Simulation summary

1. HfTa$_2$Rh$_3$Zn$_6$ in Cmm2: r²SCAN lattice constant a 4.260 Å, lattice constant b 12.84 Å, lattice constant c 6.605 Å, density 11.41 g/cm³, mean distance to the nearest neighbour 2.618 Å
2. Ca$_3$MgMo$_4$O$_{16}$ in C2, under +4.5% shear between [001] and [010]: r²SCAN (remark: doubtful: a label or description may not fit the structure that was computed) longest distance from Mo to its first shell of neighbours 2.282 Å
3. Co$_2$In$_3$ in P$\bar{3}$m1: PBEsol (remark: without LO-TO splitting) top optical phonon 229 cm-1
4. Si5Ge6C in P3m1, -0.75% uniaxial strain along [0001]: GFN1-xTB (tight binding) energy relative to the unstrained cell 0.487 meV/atom, uniaxial stress, positive in tension -0.973 GPa
5. ordered Nb$_{0.25}$Ta$_{0.75}$B in Pmm2: PBEsol density of states within about 0.2 eV of the Fermi level 0.211 states/eV per atom
6. Y$_6$Ir$_3$CoNi$_2$Zn$_3$ in Imm2, -2.25% uniaxial deformation along [001]: r²SCAN lattice constant a 8.287 Å, lattice constant b 12.61 Å, lattice constant c 5.460 Å, density 8.628 g/cm³, mean distance to the nearest neighbour 2.616 Å, shortest distance from Y to its first shell of neighbours 2.816 Å
7. Ta$_6$Te in C2/c: r²SCAN volume 19.7 Å³/atom
8. GeBr4 in I-42m, at 3 GPa: HSE06+D3 volume 29.0 Å³/atom; vs measured: GeBr4 (P21/c) at ambient pressure: volume 34.68 Å³/atom (93 K, diffraction)